When ordered Si0.5Ge0.25Sn0.25 (P-6m2) (biaxial ε∥ = -1.2%, (0001) plane) is calculated with DFT (LDA), the computed bandgap is 0.00 eV.
Measurements on unstrained Cu2CdSnSe4 (tetragonal, I-42m) find a band gap of 0.96 eV. We ran DFT (PBE) on stannite copper cadmium tin selenide (I-42m) (biaxial ε∥ = -0.8%, (001) plane) and found that its computed bandgap is 0.00 eV.
Experimentally, LuAu (Pm-3m) has a volume of 21.35 Å³/atom (diffraction). We ran DFT (r2SCAN) on B2 LuAu and found that its average volume per atom is 21.6 Å3/atom.
When Li2TaSbO6 (P4/m) is calculated with DFT (PBE), the frequency of the lowest Γ-point optical mode (negative values denote imaginary frequencies) is -184.1 1/cm, the average high-frequency dielectric constant is 4.593, the long-wavelength index of refraction (isotropic average) is 2.143 and the ne − no is 0.008.